First-principles data

- beryllium monoxide (P63/m, No. 176), neutral Be self-interstitial (Be_i), 36-atom cell: r2SCAN calculated largest energy gap near the Fermi level 3.981 eV, calculated gap between the highest occupied and lowest unoccupied levels 3.981 eV; vs experiment: undoped BeO (wurtzite, P63mc): band gap = 10.6 eV
- anatase titanium(IV) oxide (I41/amd, No. 141), Mg replacing Ti (Mg_Ti), 1 in 10: HLE17 calculated largest energy gap near the Fermi level 1.869 eV, calculated gap between the highest occupied and lowest unoccupied levels 0.000 eV; vs experiment: undoped TiO2 (anatase, I41/amd): band gap = 3.2 eV (bulk value)
- GeSi3C3Sn (C2, No. 5), P replacing C (P_C) (site 4 of 4), 1 in 12: r2SCAN calculated largest energy gap near the Fermi level 0.589 eV, calculated gap between the highest occupied and lowest unoccupied levels 0.000 eV
- V2MgSr3O9 (P-3m1, No. 164): HSE06 calculated largest energy gap near the Fermi level 2.568 eV, calculated gap between the highest occupied and lowest unoccupied levels 2.568 eV
- Ni2Pt3Ti5Ge5 (C2, No. 5), Ga replacing Ge (Ga_Ge) (site 1 of 3), 1 in 10: PBEsol calculated largest energy gap near the Fermi level 0.676 eV, calculated gap between the highest occupied and lowest unoccupied levels 0.000 eV
- rocksalt lead monoselenide (Fm-3m, No. 225), Pt replacing Pb (Pt_Pb), 3.7% Pt: DD-RSH-CAM calculated largest energy gap near the Fermi level 1.035 eV, calculated gap between the highest occupied and lowest unoccupied levels 1.035 eV, M_tot per cell 2 μ_B, maximum site-projected spin moment 0.975 μ_B; vs experiment: undoped PbSe (rocksalt, Fm-3m): band gap = 0.26 eV (direct)
- Al8PAs3Sb4 (Pm, No. 6), Zn replacing Al (Zn_Al) (site 7 of 8), 1 in 16: HSE06 calculated largest energy gap near the Fermi level 0.945 eV, calculated gap between the highest occupied and lowest unoccupied levels 0.000 eV
- KBC4N4 (I41/a, No. 88), neutral vacant C site (Vac_C), 40-atom cell: r²SCAN50 calculated largest energy gap near the Fermi level 9.102 eV, calculated gap between the highest occupied and lowest unoccupied levels 9.102 eV, M_tot per cell 2 μ_B, maximum site-projected spin moment 1.213 μ_B
- vacancy-ordered double perovskite cesium hexabromotellurate(IV), neutral vacant Cs site (Vac_Cs), 36-atom cell: BEEF-vdW calculated largest energy gap near the Fermi level 2.102 eV; vs experiment: undoped Cs2TeBr6 (Fm-3m): optical gap = 2.2 eV (optical)
- Pb2TlKBr6 (R3, No. 146), Cl replacing Br (Cl_Br) (site 1 of 2), 1 in 18: r2SCAN calculated largest energy gap near the Fermi level 2.921 eV, calculated gap between the highest occupied and lowest unoccupied levels 2.921 eV
- SnSi5C6 (P-4m2, No. 115): LDA calculated largest energy gap near the Fermi level 1.079 eV, calculated gap between the highest occupied and lowest unoccupied levels 1.079 eV
- NbVO4 (C2/c, No. 15), Ni replacing vanadium (Ni_V), 1 in 4: HSE06 (remark: doubtful) calculated largest energy gap near the Fermi level 0.958 eV
- RuLaBa2O6 (P-1, No. 2): CAM-B3LYP (remark: not the ground state) calculated largest energy gap near the Fermi level 5.377 eV, calculated gap between the highest occupied and lowest unoccupied levels 5.377 eV, maximum site-projected spin moment 1.929 μ_B; vs experiment: ordered moment = 1.96 μB (powder, for Ru, neutron diffraction)
- ZrBa2Li2S5 (C2/m, No. 12), Zn replacing Li (Zn_Li), 1 in 6: HSE06 calculated largest energy gap near the Fermi level 1.855 eV, calculated gap between the highest occupied and lowest unoccupied levels 0.000 eV
- In3N2P (R3), neutral P vacancy (site 1 of 2), 24-atom cell: HSE06 calculated largest energy gap near the Fermi level 0.322 eV, calculated gap between the highest occupied and lowest unoccupied levels 0.000 eV
- WO3 (P4/nmm), Rh substituting for W, 1 in 8: PBEsol (remark: doubtful: the cell isn't fully relaxed) calculated largest energy gap near the Fermi level 0.747 eV, calculated gap between the highest occupied and lowest unoccupied levels 0.000 eV; vs experiment: undoped WO3 (P21/c): band gap = 2.7 eV
- Zn4RhY (F-43m, No. 216), neutral vacant Zn site (Vac_Zn), 24-atom cell: r2SCAN calculated largest energy gap near the Fermi level 0.369 eV, calculated gap between the highest occupied and lowest unoccupied levels 0.000 eV
- fergusonite lanthanum orthoniobate (C2/c, No. 15): HSE06 calculated largest energy gap near the Fermi level 5.264 eV, calculated gap between the highest occupied and lowest unoccupied levels 5.264 eV; vs experiment: band gap = 4.35 eV (monoclinic fergusonite, powder, UV-vis diffuse reflectance)
- chalcopyrite silver thioaluminate, Ta replacing Ag (Ta_Ag), 1 in 10: DD-RSH-CAM calculated largest energy gap near the Fermi level 2.049 eV, calculated gap between the highest occupied and lowest unoccupied levels 1.006 eV, M_tot per cell 4 μ_B, maximum site-projected spin moment 1.856 μ_B; vs experiment: AgAlS2 (I-42d): band gap = 3.19 eV (the energy of the direct band-edge exciton, at 300 K, by thermoreflectance spectroscopy, on a single crystal)
- LiBrF4 (I-4, No. 82): PBEsol calculated largest energy gap near the Fermi level 3.382 eV, calculated gap between the highest occupied and lowest unoccupied levels 3.382 eV
- CdI2-type silicon(IV) sulfide: M06-HF calculated largest energy gap near the Fermi level 6.739 eV, calculated gap between the highest occupied and lowest unoccupied levels 6.739 eV
- Rb2MnSe2 (Ibam): HSE06 (remark: not the ground state) calculated largest energy gap near the Fermi level 2.541 eV, calculated gap between the highest occupied and lowest unoccupied levels 2.541 eV, maximum site-projected spin moment 4.526 μ_B
- titanium trisulphide (P21/m, No. 11), Co replacing Ti (Co_Ti), 25% Co: HSE06 calculated largest energy gap near the Fermi level 0.676 eV, calculated gap between the highest occupied and lowest unoccupied levels 0.676 eV, M_tot per cell 1 μ_B, maximum site-projected spin moment 1.501 μ_B; vs experiment: undoped TiS3 (P21/m): band gap = 1.3 eV
- GaAlAs2 (P3m1), Pb substituting for Ga (site 1 of 3), 1 in 12: r2SCAN (remark: doubtful: the moment doesn't fit the electron count, so bands are partly filled on this k-mesh) calculated largest energy gap near the Fermi level 0.234 eV, calculated gap between the highest occupied and lowest unoccupied levels 0.000 eV
- SnBe2SiAs4 (I-4, No. 82), Mg replacing Be (Mg_Be) (site 2 of 2), 1 in 10: DD-RSH-CAM calculated largest energy gap near the Fermi level 1.403 eV, calculated gap between the highest occupied and lowest unoccupied levels 1.403 eV
- Ca2SnS4 (Pbam), neutral S-on-Sn antisite, 28-atom cell: GW (G0W0 from r²SCAN) calculated largest energy gap near the Fermi level 2.057 eV, calculated gap between the highest occupied and lowest unoccupied levels 2.057 eV; vs experiment: undoped Ca2SnS4 (orthorhombic): band gap = 2.32 eV
- MoLi4O5 (P-1, No. 2), Br replacing O (Br_O) (site 2 of 5), 1 in 20: DD-PBE0 (remark: doubtful) calculated largest energy gap near the Fermi level 3.010 eV
- brownmillerite-type In2Sr2O5, Ti replacing In (Ti_In) (6-fold site), 1 in 8: PBEsol calculated largest energy gap near the Fermi level 1.747 eV, calculated gap between the highest occupied and lowest unoccupied levels 0.000 eV
- In2ScN3 (P-3m1, No. 164): r²SCAN0 calculated largest energy gap near the Fermi level 3.289 eV, calculated gap between the highest occupied and lowest unoccupied levels 3.289 eV
- paratellurite (tellurium(IV) oxide): HSE06 calculated largest energy gap near the Fermi level 4.146 eV, calculated gap between the highest occupied and lowest unoccupied levels 4.146 eV; vs experiment: band gap = 3.69 eV (powder, 295 K, diffuse reflectance)
- chalcopyrite zinc tin diarsenide (I-42d, No. 122), W replacing Zn (W_Zn), 10% W: HSE06 calculated largest energy gap near the Fermi level 0.489 eV, calculated gap between the highest occupied and lowest unoccupied levels 0.364 eV; vs experiment: undoped ZnSnAs2 (I-42d): band gap = 0.67 eV
- brownmillerite-type C2A, Ge replacing Al (Ge_Al) (4-fold site), 1 in 8: PBEsol (remark: doubtful) calculated largest energy gap near the Fermi level 1.387 eV